Calculated properties

In the lab, TiO2 (anatase, I41/amd) shows an ionisation energy of 7.3 eV (valence band maximum relative to vacuum). When the (110) surface of anatase (TiO2) (4.0 Å slab) is calculated with HSE06 hybrid DFT, the ionization energy is 6.99 eV.
We ran vdW-DF-cx on the RuCoNi (11-20) surface (P3m1) (6.4 Å slab) (remark: doubtful) and found that its net magnetic moment is 0.71 μB/atom.
When the Cd2PCl (11-20) surface (R3m) (4.3 Å slab) is calculated with SevenNet-l3i5 (machine-learned potential), the surface energy is 0.16 J/m2.
When Ni2GeSi (Pmn21) is calculated with DFT (PBE), the volume is 13.0 Å³/atom.
We ran GFN1-xTB (tight binding) on WMoS2Se2 (Pm) (remark: doubtful: it relaxed to a cell whose proportions differ from the given one's by over 8%) and found that its shear modulus (Hill average) is 31.10 GPa, its Young's modulus (Hill average) is 78.26 GPa and its Poisson's ratio (Hill average) is 0.258.
We ran r2SCAN meta-GGA on the (001) surface of ε-Ti2N (P42/mnm) (7.6 Å film) and found that its work function is 3.12 eV.
When Na substituting for Hf in HfMoN2 (P3m1) (1 in 9) is calculated with SevenNet-l3i5 (machine-learned potential), the substitution energy is 1.16 eV.
When Pd (fcc, Fm-3m) is measured, the mean surface energy is 2.1 J/m². We ran MEAM (force field) on the Pd (111) surface (Fm-3m) (13.4 Å slab) and found that its surface energy is 1.43 J/m2.
We ran DFT (PBE) on the Cu2InAlO4 (010) surface (C2/m) (4.6 Å slab) (remark: doubtful: it includes the strain energy of another functional's geometry) and found that its surface energy is 0.90 J/m2.
When the PdAuSn8 (010) surface (C222) (11.5 Å slab) is calculated with DFT (PBEsol), the surface energy is 0.46 J/m2.
In experiments on BaSiN2 (Cmce), the optical gap is 4.1 eV (roughly, at an unstated temperature). We ran HSE06@PBE on BaSiN2 (Cmce) and found that its calculated smallest direct gap is 4.322 eV.
When SnSi2GeO8 (Pm) is calculated with DFT (PBE), the mean electron effective mass is 0.31 m_e.
We ran HSE06@PBE on the antifluorite K2PtCl6 (111) surface (17.3 Å slab) and found that its calculated band gap is 3.28 eV.
Experimentally, undoped PbSnO3 (Fd-3m) has a band gap of 2.8 eV (powder, UV-vis diffuse reflectance). We ran PBE+D3(BJ) on a neutral Pb-on-Sn antisite in PbSnO3 (Cmcm) (30-atom cell) and found that its calculated widest gap near the Fermi level is 1.514 eV and its calculated gap between filled and empty levels is 1.514 eV.
When the neutral Ge vacancy (VGe) (next to 2 S and 2 Te) in Ge4STe3 (Pm) (32 atoms/cell) is calculated with r2SCAN meta-GGA, the mean outward shift of the defect site's first shell of neighbours is 0.259 Å and the largest shift of a host atom is 0.854 Å.
We ran HSE06@PBE on In3GaSe3S (P3m1) and found that its calculated widest gap near the Fermi level is 1.164 eV and its calculated gap between filled and empty levels is 1.164 eV.
When a two-dimensional crystal of CdI2-type SnSe2 (number of layers: 2) is calculated with HSE06@PBE, the ionization energy is 6.36 eV.
When neutral Si on the Ru site (SiRu) in B2 SiRu (32-atom host supercell, Si-rich regime) is calculated with DFT (PBEsol), the formation energy is 2.63 eV.
We ran PET-OMat-S (machine-learned potential) on CoRh2Ir (Pmm2) and found that its formation energy is 0.02 eV/atom.
We ran vdW-DF2 on the neutral O vacancy (VO) (site 4 of 8) in Zn2GaAl3O8 (Cm) (28 atoms per supercell, pure elements as reference) (remark: doubtful: it includes the strain energy of another functional's geometry) and found that its formation energy is 2.97 eV.
We ran r2SCAN meta-GGA on the (110) surface of CsCl-type LaHg (Pm-3m) (8.3 Å film) (remark: doubtful: it includes the strain energy of another functional's geometry) and found that its surface energy is 0.75 J/m2.
When HfTaC2 (P4/mmm) is calculated with optB88-vdW, the density of states within about 0.2 eV of the Fermi level is 0.269 states/eV per atom and the mean Fermi velocity is 7.964 10⁵ m/s.
When the NaAlSi (100) surface (P4/nmm) (4.1 Å slab) is calculated with RPBE+D3, the calculated smallest direct gap is 0.399 eV.
We ran rev-vdW-DF2 on an Ag substitutional on Pb (AgPb) in PbZnS2 (P63mc) (substituted fraction x = 1/8) and found that its lattice constant a is 3.883 Å, its lattice constant c is 14.66 Å, its mean distance from the doped site to its 3 nearest neighbours is 2.414 Å and its change in volume per atom is -0.663 %.